First-principles data

- ordered InSe0.5S0.5, sheet: rSCAN theoretical minimum direct band gap 2.125 eV
- CdZn5S6 (R3m), -1% uniaxial strain along [0001]: Stillinger-Weber (force field) energy difference ΔE with respect to the unstrained lattice 0.549 meV per atom, tension-positive uniaxial stress -0.881 GPa
- PbGeO2 (C2/m), at 3 GPa: rev-vdW-DF2 theoretical minimum direct band gap 1.391 eV
- MnP-type nickel monosilicide, +2% biaxial strain in the (001) plane: PET-OMat-S (machine-learned potential) energy difference ΔE with respect to the unstrained lattice 6.856 meV per atom, ⟨σ_∥⟩ (tension positive) 4.488 GPa
- AlB5N5P (P3m1): r²SCAN+rVV10 theoretical bandgap energy 0.00 eV
- CoZn4O5 (P3m1): PBEsol volume 11.5 Å³ per atom
- InAl2As2Sb (Imm2), -0.8% uniaxial strain along [010]: PBEsol theoretical minimum direct band gap 0.661 eV
- Al4P3As (Amm2), +2% biaxial strain in the (001) plane, other dimensions held: PBE (remark: doubtful) electron band mass 0.31 mₑ
- Nb2CAs MAX phase (P6_3/mmc), -1.5% biaxial strain in the (0001) plane: PBEsol volume 13.8 Å³ per atom
- antiferrodistortive strontium titanate, -3% biaxial strain in the (001) plane: AM05+U volume 11.6 Å³ per atom [observed: unstrained SrTiO3 (I4/mcm): volume 11.84 Å³/atom (diffraction)]
- ordered MgSe0.4Te0.6 (I-4m2): PET-OMAD-S+D3(BJ) (machine-learned potential) C44 15.30 GPa, Poisson's ratio (Voigt–Reuss–Hill average) 0.384, longitudinal wave speed c_L in a polycrystal 3.892 km/s, aggregate shear-wave velocity V_S 1.687 km/s, θ_D from the mean sound velocity 184.3 K
- layered lithium cobalt oxide (R-3m), +1.5% uniaxial strain along [0001]: GW (G0W0@PBE) theoretical minimum direct band gap 1.916 eV
- SrMgHfTiO6 (F-43m): HSE06 theoretical bandgap energy 2.95 eV
- HfO2 (I4/m): PBEsol G_VRH 46.02 GPa, Hill Young's modulus E_H 121.1 GPa, C11 173.5 GPa, C12 115.8 GPa, C13 47.88 GPa, C33 217.9 GPa [observed: HfO2 (P21/c): shear modulus 109.2 GPa (powder, sonic resonance at room temperature); HfO2 (monoclinic, P21/c): Young's modulus 240 GPa (298 K)]
- Ti3NbO8 (P2/m): LDA (remark: doubtful: it includes the strain energy of another functional's geometry) ΔH_f -3.29 eV atom⁻¹
- Pt2PdNiGe4 (Pm), -3% uniaxial strain along [001]: PBE average DOS within approximately ±0.2 eV of the Fermi level 0.288 states/eV per atom, energy difference ΔE with respect to the unstrained lattice 5.208 meV per atom, tension-positive uniaxial stress -3.303 GPa